First-principles data

Compound & Symmetry & Functional & V/N [Å3/atom] & experiment \\
\hline
orthorhombic Ti4SiC2 & #63 & DFT-r2SCAN & 12.7 & - \\
tetragonal GaMnGe & #129 & DFT-r2SCAN & 16.2 & - \\
cubic Pd3V & #221 & DFT-r2SCAN & 14.6 & Pd3V (I4/mmm): volume = 14.34 Å³/atom (diffraction) \\
rhombohedral Bi8S3 & #166 & r2SCAN+rVV10 & 30.8 & - \\